Compound & Symmetry & Case & Functional & Calculated band gap E$_{g}$ [eV] & lab value \\
\hline
monoclinic PtS$_{4}$Sn & No. 10 & -0.75% biaxial strain in the (001) plane & HSE06@PBE & 1.2 & - \\
rhombohedral N$_{7}$Nb$_{6}$Ta & No. 148 & - & DFT-LDA & 0.0 & - \\
Ce3ZrO8 & P4/mmm & - & HSE & 3.6 & - \\
monoclinic AuInS$_{3}$ & No. 9 & -0.75% biaxial strain in the (001) plane & AM05 & 1.1 & - \\
trigonal HgS$_{2}$Zn & No. 156 & -1% biaxial strain in the (10-10) plane & PBE+D3(BJ) & 0.6 & - \\
tetragonal perovskite strontium hafnate & - & - & HSE06@PBE & 5.8 & SrHfO3 (cubic perovskite, Pm-3m): band gap = 6.1 eV \\
cubic Mg$_{3}$O$_{4}$Zn & No. 221 & +0.75% shear strain between [001] and [110] & GGA-PBE & 2.0 & - \\
tetragonal CoCuLi$_{2}$O$_{4}$ & No. 119 & - & r²SCAN & 0.0 & - \\
trigonal Cd$_{2}$SeTe & No. 156 & +1.5% biaxial strain in the (0001) plane & r²SCAN & 0.7 & - \\
wurtzite gallium arsenide & No. 186 & - & GW (G0W0@PBE) & 0.8 & GaAs (sphalerite, F-43m): band gap = 1.42 eV (298 K) \\
tetragonal Hf$_{3}$S$_{8}$Ti & No. 121 & at 3 GPa & optB88-vdW & 0.6 & - \\
trigonal GaIn$_{3}$Te$_{4}$ & No. 156 & -1% biaxial strain in the (0001) plane & TASK & 1.3 & - \\
Sb$_{2}$SeTe$_{2}$ & - & 2D sheet, +0.5% biaxial strain in its plane & HSE06@PBE & 1.1 & - \\
orthorhombic Ge$_{3}$HfO$_{8}$ & No. 65 & on the lattice of HfTi3O8 & GGA-PBEsol & 0.8 & - \\
xenotime yttrium phosphate & - & +2.25% shear strain between [100] and [001] & SCAN & 6.6 & unstrained YPO4 (I41/amd): optical gap = 8.55 eV (powder, 7 K, exciton peak in VUV luminescence excitation spectrum) \\
Cs2Pb2Cl3Br3 & Pmmm & +2.4% uniaxial strain along [010], other dimensions held & DFT-LDA & 1.4 & unstrained CsPbBr1.5Cl1.5 (alloy, Pnma): band gap = 2.6 eV (diffuse reflectance) \\